| formula | space group | case | theory | bulk modulus [GPa] | experimental value |
|---|---|---|---|---|---|
| Al$_4$In$_4$Sb$_5$As$_3$ | P3m1, No. 156 | - | PET-OMat-S (machine-learned potential) | 46 | - |
| rock-salt ZrN | Fm-3m | - | r²SCAN | 264 | bulk modulus = 249 GPa (cubic rocksalt) |
| YSc$_6$GaN$_8$ | C2/m, No. 12 | - | PET-OMat-S (machine-learned potential) | 185 | - |
| B2 CuZn | - | - | PBE | 114 | bulk modulus = 116.2 GPa (from measured elastic constants) |
| InGa$_2$P$_3$ | P3m1, No. 156 | lattice fixed to that of InGa$_2$As$_3$ | PBEsol | 42 | - |
| ZnSnO$_3$ | C2/m, No. 12 | - | rigid-ion Morse (force field) | 150 | - |
| HfZrCN | P4/mmm | - | PBE | 253 | - |
| Cd$_3$Hg$_3$Se$_2$Te$_4$ | P3m1, No. 156 | - | PBEsol | 44 | - |